[DFT-LDA] CuRhO2 in C2/m: V/N = 11.2 Å³ per atom [measured: CuRhO2 (R-3m): volume 11.71 Å³/atom (diffraction)]